Simulation summary

tetragonal NiGa5 [I4/mcm, #140], (211) facet, non-spin-polarized
functional: r²SCAN
γ_surf: 0.83 J/m2

β-divanadium nitride [P-31m, #162]
functional: r²SCAN
total magnetic moment per atom: 0.00 μB per atom

orthorhombic holmium chromite (HoCrO3) [Pnma, #62]
functional: r²SCAN
remark: 4f levels left out
computed smallest direct gap: 2.57 eV
experiment: optical gap = 3.29 eV (from a Tauc plot for direct transitions, at an unstated temperature, by diffuse reflectance, on a powder)

tetragonal TiGeO4 [I41md, #109], (100) facet
functional: r²SCAN
ionization potential (IP): 7.99 eV

orthorhombic molybdenum hexafluoride, (101) facet
functional: r2SCAN+rVV10
γ_surf: 0.13 J/m2

tetragonal NiTiWO6 [P42nm, #102]
functional: r2SCAN+U
ρ: 6.67 g cm⁻³
energy above the convex hull of competing phases: 33 meV atom⁻¹

tetragonal ErCr4Al8 [I4/mmm, #139]
functional: r2SCAN, with independent particles
extinction coefficient k of the film at 193 nm: 2.58
film n at 193 nm: 1.31

RbLuZnSe3 [Cmcm], (130) surface
functional: r²SCAN
γ_surf: 0.35 J/m2